{"compound": "TiPtAl2", "space_group": "Fm-3m", "method": "DFT-PBE", "a [Å]": 6.243, "mass density [g/cm³]": 8.106, "mean NN distance [Å]": 2.703, "shortest Al–X distance (X in the first shell) [Å]": 2.703, "longest Al–neighbour distance in the first coordination sphere [Å]": 2.703}
{"compound": "ordered Sn0.5Si0.5C", "space_group": "No. 115", "method": "DFT-PBE", "a [Å]": 3.327, "c [Å]": 4.762, "mass density [g/cm³]": 5.382, "mean NN distance [Å]": 1.996, "shortest Si–X distance (X in the first shell) [Å]": 1.940, "longest Si–neighbour distance in the first coordination sphere [Å]": 1.940}
{"compound": "K2AgVSe4", "space_group": "Fddd", "method": "DFT-PBEsol", "a [Å]": 5.876, "lattice constant b [Å]": 13.18, "c [Å]": 22.89, "mass density [g/cm³]": 4.142, "mean NN distance [Å]": 2.593, "shortest V–X distance (X in the first shell) [Å]": 2.303, "lab value": "a = 5.972, b = 13.302, c = 23.099 Å (diffraction, on the paper's own axes)"}
{"compound": "MgZn3O4", "space_group": "Pm", "system": "+0.75% biaxial strain in the (010) plane", "method": "DFT (r2SCAN)", "a [Å]": 5.614, "lattice constant b [Å]": 3.208, "c [Å]": 10.78, "mass density [g/cm³]": 4.945, "mean NN distance [Å]": 1.974, "shortest Mg–X distance (X in the first shell) [Å]": 1.961}
{"compound": "HfWS2Se2", "space_group": "No. 156", "system": "at 2 GPa", "method": "PBE+D3(BJ)", "a [Å]": 3.361, "c [Å]": 24.20, "mass density [g/cm³]": 8.196, "mean NN distance [Å]": 2.511, "shortest Hf–X distance (X in the first shell) [Å]": 2.493, "longest Hf–neighbour distance in the first coordination sphere [Å]": 2.638}
{"compound": "PdNi", "space_group": "No. 166", "system": "+1% biaxial strain in the (0001) plane", "method": "DFT-PBEsol", "a [Å]": 2.683, "c [Å]": 12.43, "mass density [g/cm³]": 10.62, "mean NN distance [Å]": 2.586, "shortest Pd–X distance (X in the first shell) [Å]": 2.586, "longest Pd–neighbour distance in the first coordination sphere [Å]": 2.683}
{"compound": "Pb2SiN2Cl2", "space_group": "No. 12", "system": "at 2 GPa", "method": "DFT-PBE", "a [Å]": 11.24, "lattice constant b [Å]": 3.784, "c [Å]": 6.985, "mass density [g/cm³]": 6.146, "mean NN distance [Å]": 2.175, "⟨d⟩ from the Pb site to its 3 NNs [Å]": 2.421}
{"compound": "Ta3W2C5", "space_group": "No. 139", "method": "DFT-PBE", "a [Å]": 3.137, "c [Å]": 22.24, "mass density [g/cm³]": 14.73, "mean NN distance [Å]": 2.208, "shortest W–X distance (X in the first shell) [Å]": 2.218, "longest W–neighbour distance in the first coordination sphere [Å]": 2.235}